DFT results

Crystal, Symmetry, Case, Functional, Remark, Result, observed
Ru2Ni4Al3Ge3, I4/mmm, -, GGA-PBEsol, -, density of states within about 0.4 eV of the Fermi energy 0.431 states/eV per atom; Voigt–Reuss–Hill shear modulus 56.91 GPa; Young's modulus E in the Hill approximation 154.8 GPa; highest Γ-point phonon frequency of the simulation cell 341.5 cm^-1; Poisson's ratio (Voigt–Reuss–Hill average) 0.360; polycrystalline longitudinal elastic wave velocity vl 5.622 km s⁻¹, -
FeAsO4, I41md, -, vdW-DF-C09, -, density of states within about 0.4 eV of the Fermi energy 0.265 states/eV per atom; spin polarization near the Fermi level -61.95 %; largest on-site spin moment 0.857 μ_B, "FeAsO4 (P21/c): ordered moment = 4.01 μB (for Fe, 4.2 K, time-of-flight neutron powder diffraction)"
Ti₂NbC₂Si, P6̄m2, -, r²SCAN, -, density of states within about 0.4 eV of the Fermi energy 0.367 states/eV per atom, -
SrAg₃AlGa, P6₃/mmc, -, LDA, doubtful, density of states within about 0.4 eV of the Fermi energy 0.438 states/eV per atom, -
LaNi, P2₁/m, -, LAK, -, density of states within about 0.4 eV of the Fermi energy 0.806 states/eV per atom, -
MnGa₄, Im3̄m, at 4 GPa, GGA-PBEsol, -, density of states within about 0.4 eV of the Fermi energy 0.417 states/eV per atom; highest Γ-point phonon frequency of the simulation cell 371.6 cm^-1; largest on-site spin moment 0.938 μ_B, "MnGa4 (cubic PtHg4 type, Im-3m) at ambient pressure: ordered moment = 0.8 μB (for Mn, 1.5 K, neutron powder diffraction)"
SrPdSn3, Fmm2, -, optB88-vdW, -, density of states within about 0.4 eV of the Fermi energy 0.381 states/eV per atom, -
Au3Sn6BiSb2, C2/m, -0.75% uniaxial strain along [001], MVS, -, density of states within about 0.4 eV of the Fermi energy 0.408 states/eV per atom, -
RuCoNiAl₃, P4mm, -, SOGGA11, -, density of states within about 0.4 eV of the Fermi energy 0.452 states/eV per atom, -
W₂CuRuIr₂Rh₂, C222, -, r²SCAN, -, density of states within about 0.4 eV of the Fermi energy 0.601 states/eV per atom; highest Γ-point phonon frequency of the simulation cell 234.1 cm^-1; mixing energy relative to WCuIrRh and WRuIrRh in the I4̄m2 structure 21.09 meV atom⁻¹, -
Ti₃W₂Al, P4/mmm, -, HSE, -, density of states within about 0.4 eV of the Fermi energy 0.704 states/eV per atom; highest Γ-point phonon frequency of the simulation cell 335.0 cm^-1, -
Sc₆AsPS₄, C2/m, -, r²SCAN+SOC, -, density of states within about 0.4 eV of the Fermi energy 0.439 states/eV per atom, -
Ir₂CuMg, Cmm2, -, LDA, -, density of states within about 0.4 eV of the Fermi energy 0.753 states/eV per atom, -
A15 Mo3Al, Pm-3n, -, rSCAN, -, density of states within about 0.4 eV of the Fermi energy 0.426 states/eV per atom, -
La₄Pt₂Cu₃Ag₃, Fmm2, -, rev-vdW-DF2, -, density of states within about 0.4 eV of the Fermi energy 0.653 states/eV per atom, -
NbMoRuNi, P1̄, -, GGA-PBEsol, -, density of states within about 0.4 eV of the Fermi energy 0.796 states/eV per atom, -
GeSi₅C₅Sn, P3m1, ε_biax = -0.8% in the (0001) plane, PBEsol+D3(BJ), -, density of states within about 0.4 eV of the Fermi energy 0.116 states/eV per atom, -
Ca₂N₂H, C2/c, -, GGA-PBEsol, -, density of states within about 0.4 eV of the Fermi energy 0.350 states/eV per atom; highest Γ-point phonon frequency of the simulation cell 1302 cm^-1, -
Ti₃V₃C₅N, P4/mmm, -, r²SCAN, -, density of states within about 0.4 eV of the Fermi energy 0.455 states/eV per atom, -
ZrTiTa₂Mo₆, Amm2, -, HSE, -, density of states within about 0.4 eV of the Fermi energy 0.696 states/eV per atom, -
TaZrVN₃, P3, at the lattice parameters of TaNbVN₃, HSE, -, density of states within about 0.4 eV of the Fermi energy 0.222 states/eV per atom, -
L10 FeCo, P4/mmm, -, r²SCAN, -, density of states within about 0.4 eV of the Fermi energy 0.421 states/eV per atom; spin polarization near the Fermi level -37.07 %; highest Γ-point phonon frequency of the simulation cell 315.7 cm^-1; largest on-site spin moment 3.097 μ_B, "FeCo (Pm-3m): ordered moment = 2.9 μB (for Fe, ordered alloy, neutron diffraction and magnetometer)"
Mg2TiPb, C2/m, -, HSE, -, density of states within about 0.4 eV of the Fermi energy 0.453 states/eV per atom, -
Ag₂Cu₂Al₇In, Fmm2, -, GGA-PBEsol, -, density of states within about 0.4 eV of the Fermi energy 0.285 states/eV per atom; highest Γ-point phonon frequency of the simulation cell 307.6 cm^-1; mixing energy relative to AgCuIn₄ and AgCuAl₄ in the P4/mmm structure 21.71 meV atom⁻¹, -
CrCu3Te2Se2, Cmm2, -, optB88-vdW, -, density of states within about 0.4 eV of the Fermi energy 0.380 states/eV per atom; spin polarization near the Fermi level 72.86 %; largest on-site spin moment 1.446 μ_B, -
Ge₇Sb, R3m, -, LDA, doubtful, density of states within about 0.4 eV of the Fermi energy 0.597 states/eV per atom, -
AgNi₄Sn, F4̄3m, -, rMS-RPBEl, -, density of states within about 0.4 eV of the Fermi energy 1.067 states/eV per atom, -
BeCu2SnTe4, I-42m, -, LDA, -, density of states within about 0.4 eV of the Fermi energy 0.232 states/eV per atom, -
1T-vanadium diselenide, -, -, HSE06+D3(BJ), -, density of states within about 0.4 eV of the Fermi energy 0.360 states/eV per atom; spin polarization near the Fermi level 77.36 %; largest on-site spin moment 1.282 μ_B, -
SrCo₂CuO₄, P4/mmm, -, PBEsol+SOC, -, density of states within about 0.4 eV of the Fermi energy 0.809 states/eV per atom; largest on-site spin moment 1.769 μ_B; maximum absolute m_orb over all atomic sites 0.095 μ_B, -
Y₆Zn₃HgIn₂, I4mm, -, GGA-PBEsol, -, density of states within about 0.4 eV of the Fermi energy 0.765 states/eV per atom; Voigt–Reuss–Hill shear modulus 34.07 GPa; Young's modulus E in the Hill approximation 87.52 GPa; highest Γ-point phonon frequency of the simulation cell 184.2 cm^-1; mixing energy relative to Y₃Zn₂In and Y₃Hg₂In in the P4/mmm structure 4.177 meV atom⁻¹; Poisson's ratio (Voigt–Reuss–Hill average) 0.285, -
CTiV, P3m1, 3/3 SL, HSE, -, density of states within about 0.4 eV of the Fermi energy 0.522 states/eV per atom, -